{"compound": "PbSrTi2O6", "space_group": "I-42m", "system": "at 4 GPa", "method": "evGW0@r2SCAN", "theoretical smallest direct gap [eV]": 3.776}
{"compound": "HgCdSTe", "space_group": "#160", "system": "biaxially strained by +2% in the (0001) plane", "method": "M08-SO", "theoretical smallest direct gap [eV]": 1.640}
{"compound": "Y2O2Te", "space_group": "#139", "method": "DFT-r2SCAN", "theoretical smallest direct gap [eV]": 2.768}
{"compound": "C10H8Br2F2N2Pd", "space_group": "#2", "method": "DFT (LDA)", "theoretical smallest direct gap [eV]": 2.321}
{"compound": "C29H23OP", "space_group": "#9", "system": "at 0.5 GPa", "method": "DFT (LDA)", "theoretical smallest direct gap [eV]": 3.418}
{"compound": "C15H7Cl2N4O2", "space_group": "#14", "system": "at 1 GPa", "method": "HSE12s", "theoretical smallest direct gap [eV]": 0.481, "hole mass (harmonic mean over directions) [m_e]": 0.903}
{"compound": "1T-PtS2", "space_group": "P-3m1", "method": "CAM-B3LYP", "theoretical smallest direct gap [eV]": 4.104}
{"compound": "Al4CO4", "space_group": "#36", "system": "under +6.75% shear between [010] and [100]", "method": "WC", "theoretical smallest direct gap [eV]": 3.868}
{"compound": "α-NbO2", "system": "biaxially strained by +1% in the (001) plane", "method": "DFT-HSE06", "theoretical smallest direct gap [eV]": 1.591, "energy relative to the unstrained cell [meV/atom]": 2.644, "mean in-plane stress, positive in tension [GPa]": 3.691}
{"compound": "Zn8S5Se2Te", "space_group": "#156", "system": "biaxially strained by +1.5% in the (0001) plane, cell otherwise fixed", "method": "DFT-r2SCAN", "theoretical smallest direct gap [eV]": 0.695}
{"compound": "rhombohedral Ba2BiSbO6", "system": "biaxially strained by -1% in the (0001) plane", "method": "DFT-HSE06", "theoretical smallest direct gap [eV]": 4.025, "median energy of the optical transitions [eV]": 9.173, "energy relative to the unstrained cell [meV/atom]": 2.392, "mean in-plane stress, positive in tension [GPa]": -2.238}
{"compound": "Mg2AlTaO6", "space_group": "#146", "method": "DFT (LDA)", "theoretical smallest direct gap [eV]": 4.535}
{"compound": "scheelite-type LuVO4", "space_group": "#88", "method": "revTPSS", "theoretical smallest direct gap [eV]": 2.638, "experimental value": "LuVO4 (I41/amd): band gap 3.79 eV (normal-incidence reflectance maximum)"}
{"compound": "HgZn3STe3", "space_group": "#160", "system": "biaxially strained by +1.5% in the (0001) plane", "method": "DFT-HSE06", "theoretical smallest direct gap [eV]": 0.630}
{"compound": "SrMgF4", "space_group": "#88", "method": "DFT-HSE06", "theoretical smallest direct gap [eV]": 9.052}
{"compound": "Sc2Te3", "space_group": "#70", "method": "DFT-HSE06", "theoretical smallest direct gap [eV]": 0.399}